Computed values

With LDA, we obtain for CdO in Fm-3m (remark: doubtful: it includes the strain energy of another functional's geometry) a ΔE relative to the ZB phase of -87.42 meV atom⁻¹.
With PBE, we obtain for KBiO2 in R-3m (at 10 GPa) an a-axis length of 3.512 Å, a c-axis lattice parameter of 18.05 Å, a mass density of 7.236 g cm⁻³, an average nearest-neighbor distance ⟨dNN⟩ of 2.467 Å, a distance from oxygen to the closest atom in its first coordination shell of 2.404 Å and a longest O–neighbour distance in the first coordination sphere of 2.404 Å.
Calculations on orthorhombic VMoW2S8 in Pmm2, orthorhombic (biaxially strained by -0.75% in the (010) plane) with LDA yield an average DOS within approximately ±0.4 eV of the Fermi level of 0.239 states/eV per atom, a ΔE vs. the undeformed cell of 1.724 meV atom⁻¹ and an average in-plane normal stress (+ tensile, − compressive) of -2.240 GPa.
Calculations on TiWN2 in P-6m2 with PBEsol yield an average DOS within approximately ±0.2 eV of the Fermi level of 0.226 states/eV per atom, a mean Fermi speed of 2.380 10⁵ m/s, an orientationally averaged unscreened plasma frequency of 1.952 eV, a ħω_p,ab of 2.221 eV, a free-carrier plasma energy in the c direction of 1.252 eV and a direction-averaged resistivity scaling figure of merit (ρ0λ) of 34.58 10⁻¹⁶ Ω m².
With PBE+D3, we obtain for hexagonal RbC8 in P6/mmm, hexagonal (biaxially strained by -1% in the (0001) plane) a cell volume per atom of 14 Å³/atom.
Calculations on Bi3ZnN in Pm-3m with PET-OMat-S (machine-learned potential) yield a lowest zone-center optical phonon frequency (negative if imaginary) of -140.9 cm^-1.
With PET-OMAD-S (machine-learned potential), we obtain for orthorhombic Zn3PAs in Cmme, orthorhombic (under an applied pressure of 8 GPa) a cell volume per atom of 17 Å³/atom.
With PET-OMAD-S (machine-learned potential), we obtain for Ga3Al3NSb5 in Pmm2 a cell volume per atom of 25 Å³/atom.
Calculations on wilkmanite (Ni3Se4) in C2/m, monoclinic with PBEsol yield a cell volume per atom of 16 Å³/atom. Measurements on Ni3Se4 (C2/m) find a volume of 16.79 Å³/atom (diffraction).
With PBE, we obtain for hexagonal HfSi in P6_3/mmc, hexagonal (under an applied pressure of 6 GPa) (remark: doubtful: the k-mesh, or the interpolation on it, may be too coarse) an average DOS within approximately ±0.2 eV of the Fermi level of 0.343 states/eV per atom and a mean Fermi speed of 4.533 10⁵ m/s.
With PBEsol, we obtain for orthorhombic Ga2InP3 in Cmc2_1, orthorhombic a ΔHf of -0.3 eV per atom.
With PBEsol, we obtain for trigonal Al3InN4 in P3m1, trigonal (under an applied pressure of 10 GPa) a total (electronic + ionic) dielectric constant of 9.
Calculations on Li4CaB2O6 in Pnnm (+3% biaxial strain in the (100) plane) with PBE yield an a-axis length of 7.963 Å, a cell parameter along the b axis of 9.598 Å, a c-axis lattice parameter of 3.610 Å, a mass density of 2.232 g cm⁻³, an average nearest-neighbor distance ⟨dNN⟩ of 1.658 Å and a distance from calcium to the closest atom in its first coordination shell of 2.377 Å. When Li4CaB2O6 (Pnnm) is measured, a = 8.095 Å (powder, diffraction, on the paper's own axes).
Calculations on rhombohedral MnS in R-3m, rhombohedral with PBE yield a calculated band-gap energy of 0.5 eV.
With rSCAN, we obtain for monoclinic NbTaTiN3 in C2/m, monoclinic (remark: doubtful: it includes the strain energy of another functional's geometry) an energy difference ΔE with respect to the Imm2 ordered configuration of 4.070 meV atom⁻¹.
With PBEsol, we obtain for trigonal Hf2GeO6 in P-3m1, trigonal a mass density of 9.612 g cm⁻³, an average nearest-neighbor distance ⟨dNN⟩ of 2.101 Å, an a-axis length of 3.499 Å, a c-axis lattice parameter of 8.564 Å and an avg. NN distance at the Ge site (8 neighbors) of 2.091 Å.
Calculations on monoclinic VTaH in Cm, monoclinic (biaxially strained by +0.5% in the (001) plane) with rSCAN yield an average DOS within approximately ±0.2 eV of the Fermi level of 0.593 states/eV per atom and a mean Fermi speed of 4.639 10⁵ m/s.
With LDA, we obtain for monoclinic Zn5CdMg2O8 in Cm, monoclinic (biaxially strained by +0.5% in the (001) plane) a CBM effective mass of 0.20 m_e.
Calculations on zinc-blende ZnSe in F-43m, cubic with rSCAN yield a cell volume per atom of 23 Å³/atom. In experiments on it, the volume is 22.76 Å³/atom (diffraction).
Calculations on trigonal MoW2TiS8 in P3m1, trigonal (uniaxial [11-20] strain of +3%) with PBE+D3(BJ) yield a cell volume per atom of 18 Å³/atom.
With PBEsol0, we obtain for trigonal Ga2BiLaO6 in P-3m1, trigonal (with the lattice vectors of LaBiAl2O6) a calculated lowest direct bandgap of 4.547 eV.
Calculations on B1 CdSe with r2SCAN yield a cell volume per atom of 23 Å³/atom. When CdSe (P63mc) is measured, the volume is 28.05 Å³/atom (diffraction).
Calculations on trigonal Pb3SnC4 in P3m1, trigonal with PBEsol yield a cell volume per atom of 18 Å³/atom.
With PET-OMat-S (machine-learned potential), we obtain for SiSn in R3m (-2% biaxial strain in the (0001) plane) a cell volume per atom of 27 Å³/atom.
Calculations on cubic InKRb2F6 with WC (remark: doubtful) yield a direction-averaged hole mass mh (harmonic mean) of 5.334 m_e.
Calculations on InGaAsSb in R3m with PET-OMat-S (machine-learned potential) (remark: without LO-TO splitting) yield a highest phonon wavenumber at q = 0 (without LO–TO splitting) of 229 cm^-1.
Calculations on cubic PtTaSi in F-43m, cubic (under an applied pressure of 16 GPa) with LDA yield an average DOS within approximately ±0.2 eV of the Fermi level of 1.095 states/eV per atom and a mean Fermi speed of 2.815 10⁵ m/s.
With r2SCAN, we obtain for NbW2TiO8 in Cmmm an average DOS within approximately ±0.4 eV of the Fermi level of 0.408 states/eV per atom.
Calculations on monoclinic GeSiAs2Cl2 in C2, monoclinic (biaxially strained by +1.5% in the (001) plane) with LDA yield a calculated band-gap energy of 0.4 eV.
Calculations on trigonal MnLu2GeTe5 in P3m1, trigonal (with the lattice vectors of Sc2MnGeTe5) with rev-vdW-DF2 yield a total magnetic moment per atom of 0.5 μ_B/atom.
Calculations on GaSnO2 in R-3m (at 7.5 GPa) with PBE yield an average DOS within approximately ±0.2 eV of the Fermi level of 0.105 states/eV per atom.
Calculations on LiAg3Cl4 in C2/m with GFN1-xTB (tight binding) (remark: doubtful: it relaxed to a cell whose proportions differ from the given one's by over 8%) yield a direction-averaged hole mass mh (harmonic mean) of 1.180 m_e, an isotropic shear modulus μ (Hill approximation) of 13.37 GPa and a Young's modulus (Voigt–Reuss–Hill average) of 36.82 GPa.